We ran r2SCAN on cubic Ba1 Lu2 O4 (Fd$\bar{3}$m) and found that its static k value is 15.7. We ran r2SCAN on trigonal N1 V1 W1 (P3m1) and found that its ρ$_{ab}$ (phonon-limited, 300 K) is 29.55 μΩ cm, its phonon resistivity ρ$_{ph}$ parallel to c at T = 300 K is 23.12 μΩ cm, its electron-phonon interaction constant lambda is 1.161 and its electronic MFP λ$_e$ (T = 300 K) is 2.180 nm. We ran PBEsol on hexagonal Al1 As1 Ca1 O1 (P6$_3$mc) and found that its electron band mass is 0.31 m₀. We ran WC on cubic In1 Mn1 Pd2 (Fm$\bar{3}$m) (-1.5% (001) biaxial strain) and found that its theoretical band gap is 0.00 eV. We ran GFN1-xTB (tight binding) on orthorhombic Ga2 O4 Zn1 (Imma) and found that its polycrystalline shear modulus in the Voigt-Reuss-Hill approximation is 38.14 GPa, its Young's modulus E in the Hill approximation is 101.7 GPa, its polycrystalline Poisson's ratio ν (Hill average) is 0.333, its longitudinal acoustic velocity (polycrystalline average) is 5.195 km/s, its transverse elastic wave velocity in the polycrystal is 2.601 km/s and its θ$_D$ from elastic constants is 387.0 K. In experiments on Ga2 O4 Zn1 (Fd-3m), the Young's modulus is 227 GPa (polycrystal). We ran PET-MAD-S 1.6 (machine-learned potential) on rhombohedral Bi2 Ru3 Ti2 (R3m) and found that its volume is 17.8 Å3/atom. When orthorhombic Al2 N1 P1 (Pmn2$_1$) is calculated with r2SCAN (remark: doubtful), the electron band mass is 0.29 m₀. We ran PBEsol on tetragonal Ga1 Mn1 Pt2 (P4/mmm) (remark: not the ground state) and found that its volume is 14.4 Å3/atom.